[PBEsol] FeSi-type RuSi (P213), germanium substitutional on silicon, 1 out of 16: lattice constant a = 4.698 Å, mean distance from the doped site to its 13 nearest neighbours = 2.726 Å, change in volume per atom = 0.634 %
[PBEsol] Mg5Zn2O7 (R-3m), lithium substitutional on magnesium (site 2 of 3), doped with 6.67% lithium: lattice constant a = 2.988 Å, lattice constant c = 51.16 Å, mean distance from the doped site to its 6 nearest neighbours = 2.161 Å, change in volume per atom = -0.342 %
[PBEsol] GeTe (Cm), at a (11-20) biaxial strain of -1.5%: lattice constant a = 7.102 Å, lattice constant b = 4.179 Å, lattice constant c = 4.178 Å
[PBEsol] MgPd6Au (P4/mmm), iron substitutional on palladium (next to 4 Au and 8 Pd), 1 out of 24: lattice constant a = 3.906 Å, lattice constant c = 7.833 Å, mean distance from the doped site to its 12 nearest neighbours = 2.747 Å, change in volume per atom = -0.313 %
[PBE] WGeSi, (110) film, about 9 Å thick: lattice constant a = 4.647 Å, lattice constant b = 8.081 Å, mean distance to the nearest neighbour = 2.561 Å, height between the outermost atoms = 7.388 Å
[PBE+D3(BJ)] Pt3Se4Te2 (P3m1): lattice constant a = 3.877 Å, lattice constant c = 14.60 Å
[PBE] theta-Al2O3, gallium substitutional on aluminum (6-fold site), 1 out of 12: lattice constant a = 11.98 Å, lattice constant b = 2.956 Å, lattice constant c = 5.686 Å, mean distance from the doped site to its 6 nearest neighbours = 2.018 Å, change in volume per atom = 1.297 %
[LDA] Ta2VC3 (Immm): lattice constant a = 3.060 Å, lattice constant b = 4.335 Å, lattice constant c = 9.155 Å, density = 12.27 g/cm³, mean distance to the nearest neighbour = 2.140 Å, shortest distance between two atoms = 2.127 Å
[PBE] HfTiGe2Si2 (F222), W substituting for Hf, 16.7% W: lattice constant a = 5.028 Å, lattice constant b = 8.620 Å, lattice constant c = 8.829 Å, mean distance from the doped site to its 10 nearest neighbours = 2.758 Å, change in volume per atom = -1.602 %
[PBEsol] CoNiSi2 (Pmc21): lattice constant a = 3.106 Å, lattice constant b = 5.751 Å, lattice constant c = 5.191 Å, density = 6.224 g/cm³, mean distance to the nearest neighbour = 2.256 Å, shortest distance between two atoms = 2.241 Å
[PBE] alpha-Si3N4 (P31c), C substituting for N (site 4 of 4), 1 in 16: lattice constant a = 7.847 Å, lattice constant c = 5.665 Å, mean distance from the doped site to its 3 nearest neighbours = 1.820 Å, change in volume per atom = 1.056 %
[PBE] FeCo3B2 (Fmm2): lattice constant a = 4.220 Å, lattice constant b = 7.142 Å, lattice constant c = 7.022 Å, density = 7.980 g/cm³, mean distance to the nearest neighbour = 2.129 Å, shortest distance between two atoms = 2.110 Å
[PBE+D3(BJ)] In3Ga4AlSe8 (P3m1), mercury substitutional on gallium (site 1 of 4), doped with 25% mercury: lattice constant a = 3.885 Å, lattice constant c = 32.33 Å, mean distance from the doped site to its 4 nearest neighbours = 2.684 Å, change in volume per atom = 0.820 %
[PBEsol] wurtzite InSb: lattice constant a = 4.600 Å, lattice constant c = 7.568 Å, density = 5.666 g/cm³, mean distance to the nearest neighbour = 2.822 Å, shortest distance between two atoms = 2.822 Å [expt.: InSb (F-43m): density 5.775 g/cm³ (298 K); InSb (P63mc): a = 4.571, c = 7.522 Å (nanostructure, X-ray diffraction)]
[PBE+D3(BJ)] InPN2 (P3m1): lattice constant a = 2.987 Å, lattice constant c = 7.168 Å, density = 5.210 g/cm³, mean distance to the nearest neighbour = 1.813 Å, mean spacing of the layers = 7.168 Å
[r2SCAN] SrH2 (Fm-3m): lattice constant a = 5.846 Å, density = 2.981 g/cm³, mean distance to the nearest neighbour = 2.531 Å, shortest distance between two atoms = 2.531 Å [expt.: SrH2 (distorted PbCl2 type, Pnma): density 3.27 g/cm³]
[PBE] Ti2PtPdSi2 (Pmn21), As substituting for Si (next to 1 Pd, 3 Pt and 5 Ti), 1 in 8: lattice constant a = 3.821 Å, lattice constant b = 6.367 Å, lattice constant c = 7.438 Å, mean distance from the doped site to its 9 nearest neighbours = 2.639 Å, change in volume per atom = 0.856 %
[PBE] Fe3Ni2 (R-3m): lattice constant a = 4.040 Å, lattice constant c = 12.34 Å, density = 8.134 g/cm³, mean distance to the nearest neighbour = 2.446 Å, shortest distance between two atoms = 2.437 Å
[PBEsol] SnSi2 (P3m1), antimony substitutional on tin (site 1 of 2), doped with 12.5% antimony: lattice constant a = 4.126 Å, lattice constant c = 9.977 Å, mean distance from the doped site to its 4 nearest neighbours = 2.597 Å, change in volume per atom = -0.082 %
[PBEsol] Cu3Au-type Ni3Mn, aluminum substitutional on manganese, 1 out of 8: lattice constant a = 3.507 Å, mean distance from the doped site to its 12 nearest neighbours = 2.484 Å, change in volume per atom = 0.191 %
[PBEsol] HfZrO4 (I41/a): lattice constant a = 5.048 Å, lattice constant c = 10.31 Å, density = 8.438 g/cm³, mean distance to the nearest neighbour = 2.060 Å, shortest distance between two atoms = 2.056 Å
[PBEsol] In6P3As2Sb (P3m1), tin substitutional on arsenic (site 2 of 2), 1 out of 6: lattice constant a = 4.271 Å, lattice constant c = 21.21 Å, mean distance from the doped site to its 4 nearest neighbours = 2.727 Å, change in volume per atom = 1.140 %
[PBEsol] Fe2Co3PdNi2 (Pmmm): lattice constant a = 3.549 Å, lattice constant b = 3.531 Å, lattice constant c = 7.132 Å, density = 9.518 g/cm³, mean distance to the nearest neighbour = 2.464 Å, mean distance from Pd to its 12 nearest neighbours = 2.549 Å
[PBEsol] Ba2LaNbO6 (C2/m): lattice constant a = 10.43 Å, lattice constant b = 6.040 Å, lattice constant c = 6.132 Å